Crystal	Space group	Case	Theory	Remark	Result	experimental value
Ca3SiO	Pm-3m	-	BEEF-vdW	-	volume 21.2 Å³ per atom	Ca3SiO (Pnma): volume = 20.98 Å³/atom (diffraction)
hexagonal SrHgSi	P6₃/mmc	-	HSE12s	-	shear modulus (Hill average) 35.62 GPa; Young's modulus (Hill average) 86.20 GPa; elastic constant C11 126.5 GPa; elastic constant C12 28.59 GPa; elastic constant C13 26.13 GPa; elastic constant C33 59.44 GPa	-
Bi2STeI2	P3m1	-	DFT (LDA)	-	lowest optical phonon at the zone centre (negative if imaginary) 19.82 cm⁻¹	-
monoclinic Mg₂Bi₃As	C2	-	HSEsol+SOC	-	calculated smallest direct gap 0.241 eV	-
Na2MnSnBr6	R3	-	PET-OMat-S (machine-learned potential)	without LO-TO splitting	top optical phonon 155 cm⁻¹	-
orthorhombic ZrRu₂In	Cmmm	-	PBEsol+DMFT	-	largest lasting moment of a d shell in the paramagnet 0.047 μB; largest instantaneous moment of a d shell 1.461 μB; mass enhancement of the quasiparticles 1.120	-
monoclinic In₃AlPNSb₂	Pm	-	MACE-MPA-0 (machine-learned potential)	-	elastic Debye temperature 219.8 K	-
cubic SrHg₃F₈	Pm3̄m	-	DFT (LDA)	doubtful	hole mass (harmonic mean over directions) 2.268 m_e	-
monoclinic ordered CaHf₀.₅Zr₀.₅N₂	P2/m	-	DFT-r2SCAN	doubtful	mean electron mass 0.30 electron masses	-
SrBiAsO6	P312	+1.2% biaxial strain in the (0001) plane	PET-OMAD-S (machine-learned potential)	-	volume 14.5 Å³ per atom	-
Cd3SnSeTe3	P4/mmm	-	DFT-r2SCAN	-	energy of formation -0.41 eV per atom	-
Rh3Pd2PtO6	C2/m	-	DFT-HSE06	-	calculated band gap 0.00 eV	-